First-principles data

We ran HSE on a sheet of GeSSe (+4% biaxial strain in its plane) and found that its calculated bandgap energy is 1.02 eV.
We ran HSE on ordered Na0.5Li0.5Br [P4/mmm] (cell parameters taken from NaLiCl2) and found that its calculated E_g^dir is 6.528 eV.
When Se [P3_121] (ε_[11-20] = -1%, uniaxial) is calculated with PBE+D3(BJ), the a-axis length is 4.057 angstrom, the lattice constant c is 5.146 angstrom, the density is 5.397 g/cm^3, the average nearest-neighbour interatomic distance is 2.446 angstrom, the min. Se–1NN distance is 2.445 angstrom and the longest Se bond length in the first coordination shell is 2.448 angstrom. Measurements on unstrained Se (P3121) find a = 4.364 Å (300 K). Measurements on unstrained Se (hexagonal chains, P3121) find a density of 4.81 g/cm³ (298 K).
We ran PBE+D3(BJ) on MgNaAs [P4/nmm] (+2.4% biaxial strain in (001), no Poisson relaxation) and found that its strain energy per atom is 7.598 meV atom⁻¹ and its average in-plane stress (tensile positive) is 2.019 GPa.
When MgGeO2 [P4mm] is calculated with rev-vdW-DF2, the atomic volume is 15.5 Å³/atom.
We ran PET-OMat-S (machine-learned potential) on Pt2PdTiSi3Ge [Pm] and found that its atomic volume is 15.8 Å³/atom.
When NiTa5 [Cmmm] (at 7.5 GPa) is calculated with EAM (force field), the atomic volume is 16.1 Å³/atom.
When CdI2-type HfS2 (-3% equibiaxial strain in (0001)) is calculated with GW (G0W0 from PBE), the calculated E_g^dir is 2.469 eV.
We ran GGA-PBE on layered perovskite Ti3La2K2O10 (+1.6% equibiaxial strain in (110)) and found that its strain energy per atom is 3.767 meV atom⁻¹ and its average in-plane stress (tensile positive) is 2.916 GPa.
We ran GGA-PBEsol on cadmoselite (CdSe) and found that its arithmetic mean of the Voigt and Reuss shear moduli is 15.16 GPa, its isotropic Young's modulus in the Voigt–Reuss–Hill (VRH) scheme is 41.51 GPa, its single-crystal elastic constant C11 is 74.14 GPa, its single-crystal elastic constant C12 is 45.24 GPa and its single-crystal elastic constant C13 is 38.26 GPa. In experiments on CdSe (P63mc), the shear modulus is 15.3 GPa, the Young's modulus is 50 GPa, the C11 is 70.46 GPa (hexagonal, single crystal, 298 K), the C12 is 45.16 GPa (hexagonal, single crystal, 298 K) and the C13 is 38.9 GPa.
We ran revPBE+D3(BJ) on MgBaSeTe [R3m] and found that its calculated E_g^dir is 2.059 eV.
We ran GGA-PBEsol on TiZrSrBaO6 [Pmm2] (+1.5% equibiaxial strain in (001)) and found that its calculated bandgap energy is 2.34 eV.
When Li2PdP2O7 [Imma] (+1.5% uniaxial strain along [100]) is calculated with PET-OMAD-S (machine-learned potential), the strain energy per atom is 0.224 meV atom⁻¹ and the uniaxial stress σ (positive in tension) is 0.323 GPa.
When ZnSbPO [P4/nmm] (at 3 GPa) is calculated with DFT-LDA, the atomic volume is 15.1 Å³/atom.
When TaBiBa2S6 [Fm-3m] (at 4 GPa) is calculated with GGA-PBEsol, the calculated E_g^dir is 1.008 eV.
We ran r²SCAN on HfZrSr2O6 [P4/mmm] (at 16 GPa) (remark: doubtful) and found that its hole effective mass (harmonic mean over directions) is 1.188 m_e.